We ran DFT (r2SCAN) on La6Co5GeC5 (Pmmm) and found that its ΔEf is -0.28 eV atom⁻¹.

We ran DFT (r2SCAN) on tetragonal Fe3H (I4/mmm, tetragonal) and found that its ρ is 7.49 g cm⁻³, its signed distance to the hull of all other phases (positive above) is 28 meV per atom, its atomisation energy per atom is 4.05 eV atom⁻¹ and its Fermi-level density of states is 0.39 per eV per atom.

When tetragonal TaZn (P4/nmm, tetragonal) is calculated with DFT (r2SCAN), the ΔEf is -0.02 eV atom⁻¹.

We ran r²SCAN+rVV10 on rhombohedral ZnSnAs2 (R3m, rhombohedral) and found that its volume per atom is 24.9 Å³ per atom. As measured, ZnSnAs2 (I-42d) has a volume of 25.04 Å³/atom (diffraction).